crystal, space group, case, theory, remark, top zone-centre optical mode [1/cm], lab value
ordered BaS0.2Se0.8, "Immm, No. 71", +2.4% uniaxial strain along [010], DFT (PBEsol), without LO-TO splitting, 195, -
Ba4O3, P-43m, -, PET-OMat-S+D3(BJ) (machine-learned potential), without LO-TO splitting, 329, -
Bi1 Hf3, "Pm-3n, No. 223", -, PET-OMAD-S (machine-learned potential), without LO-TO splitting, 193, -
Fe5 Zr1, "F-43m, No. 216", at 5 GPa, CHGNet 0.3.0 (machine-learned potential), without LO-TO splitting, 286, -
As1 Ni1 Y1, "P63/mmc, No. 194", -, DFT (r2SCAN), without LO-TO splitting, 273, -
ordered PbS0.25Se0.75, "P4/mmm, No. 123", -, PET-OMat-S (machine-learned potential), without LO-TO splitting, 170, -
Sr4Sb2O, I4mm, -, DFT (PBEsol), without LO-TO splitting, 293, -
Ge2N2O, Cmc21, -2% uniaxial strain along [010], DFT (r2SCAN), without LO-TO splitting, 911, -
rutile GeO2, P42/mnm, +3% shear strain between [001] and [110], vdW-DF-C09, without LO-TO splitting, 810, "unstrained GeO2 (rutile, P42/mnm): highest zone-centre phonon 870 cm⁻¹ (single crystal, nonpolarized backscattering Raman)"
Ir2 Mo1 Ta1, "I-4m2, No. 119", on the lattice of TaFeIr2, MACE-MPA-0 (machine-learned potential), without LO-TO splitting, 207, -
ordered Mg0.5Cd0.5Te, "I-42d, No. 122", -, DFT (r2SCAN), without LO-TO splitting, 258, -
GaClBrI, P21/m, -, PET-MAD-S 1.6+D3(BJ) (machine-learned potential), without LO-TO splitting, 409, -
K2 Sn1 Te4 Zn2, "C2/m, No. 12", -, DFT (r2SCAN), without LO-TO splitting, 196, -
Hf1 Ni1 Zr2, "P4/mmm, No. 123", on the lattice of HfZr2Pd, DFT (r2SCAN), without LO-TO splitting, 171, -
Mg1 S2 Se4 Zn5, "Cm, No. 8", -, MACE-MPA-0 (machine-learned potential), without LO-TO splitting, 320, -
ordered Sn0.5Ge0.5, "Pmna, No. 53", -, DFT (r2SCAN), without LO-TO splitting, 265, -
Ge1 Si2, "I41/amd, No. 141", +1% uniaxial strain along [100], DFT (r2SCAN), without LO-TO splitting, 490, -
LuGaF6, R-3, -, DFT (PBEsol), without LO-TO splitting, 635, -
Cu1 Ru2 W1, "Fm-3m, No. 225", -, PET-OMat-S (machine-learned potential), without LO-TO splitting, 208, -
Hg3S2Te, P3m1, -, DFT (PBEsol), without LO-TO splitting, 268, -
Lu5YO9, P3m1, -, DFT (r2SCAN), without LO-TO splitting, 555, -
Hg1 Na2 Te2, "I4/mmm, No. 139", -, DFT (r2SCAN), without LO-TO splitting, 206, -
Ag1 Cu1 Sc2, "Cmcm, No. 63", -, PET-OMat-S (machine-learned potential), without LO-TO splitting, 227, -
Li2LaGaO4, I-42m, -, DFT (PBEsol), without LO-TO splitting, 608, -
Al1 B1 P2, "R3m, No. 160", "+2% uniaxial strain along [0001], other dimensions held", DFT (PBEsol), without LO-TO splitting, 681, -
Ti2Ni3, C2/m, on the lattice of Ti2Au3, DFT (PBEsol), without LO-TO splitting, 179, -
Ag1 Pd2 Zn1, "P4/mmm, No. 123", -, PET-OMat-S (machine-learned potential), without LO-TO splitting, 199, -
NaPd2, Fd-3m, -, DFT (PBEsol), without LO-TO splitting, 282, -
ordered Hg0.4Zn0.6S0.6Te0.4, "R3m, No. 160", -, DFT (PBEsol), without LO-TO splitting, 317, -
Ba1 O3 Pt1 Sr1, "C2/m, No. 12", -, DFT (PBEsol), without LO-TO splitting, 621, -
TiAl2, Cmmm, -3% biaxial strain in the (100) plane, rev-vdW-DF2, without LO-TO splitting, 380, -
Ba1 Cu2 O3, "Cmmm, No. 65", -, hybrid DFT (HSE06), without LO-TO splitting, 606, -